First-principles data

Q: What does GGA-PBE give for tetragonal perovskite PTO (uniaxial [001] strain of +1.6%, laterally clamped) (remark: without LO-TO splitting)?
A: The highest Γ-point phonon frequency is 756 cm^-1.
In the lab, unstrained PbTiO3 (tetragonal perovskite, P4mm) shows a highest zone-centre phonon of 626.8 cm⁻¹ (ceramic, 300 K, unpolarised Raman).

Q: What does PET-OMat-S (machine-learned potential) give for antiperovskite Fe3AlC (uniaxially strained by +0.75% along [001])?
A: The total energy per atom referenced to zero strain is 0.717 meV atom⁻¹ and the applied uniaxial stress (σ > 0 for tension) is 2.957 GPa.

Task: estimate the MACE-MPA-0+D3(BJ) (machine-learned potential) result for sodium thioarsenate (I-43m).
Answer: VRH shear modulus G 11.85 GPa, isotropic Young's modulus in the Voigt–Reuss–Hill (VRH) scheme 31.58 GPa, elastic stiffness constant C11 57.61 GPa, elastic stiffness constant C12 18.24 GPa, elastic stiffness constant C44 8.33 GPa and νH 0.332

Q: What does CHGNet 0.3.0 (machine-learned potential) give for tetragonal silver indium sulfide?
A: The volume per atom is 25.2 Å^3/atom.
Measurements on AgInS2 (I-42d) find a volume of 24.16 Å³/atom (diffraction).

Task: estimate the SevenNet-l3i5 (machine-learned potential) result for SrZrNi4P4 (C2/m) (under 6 GPa).
Answer: volume per atom 13.6 Å^3/atom

Task: estimate the GGA-PBE result for PbZnS2 (P3m1).
Answer: ΔHf -0.53 eV atom⁻¹

Task: estimate the GGA-PBEsol result for ZrTi3Si4 (Pm).
Answer: shortest bond length from Si to its first coordination sphere 2.399 Å and longest Si–X distance (X = first-shell neighbor) 2.847 Å

Q: What does MACE-MPA-0 (machine-learned potential) give for Mg2ZnO3 (P63mc)?
A: The volume per atom is 12.2 Å^3/atom.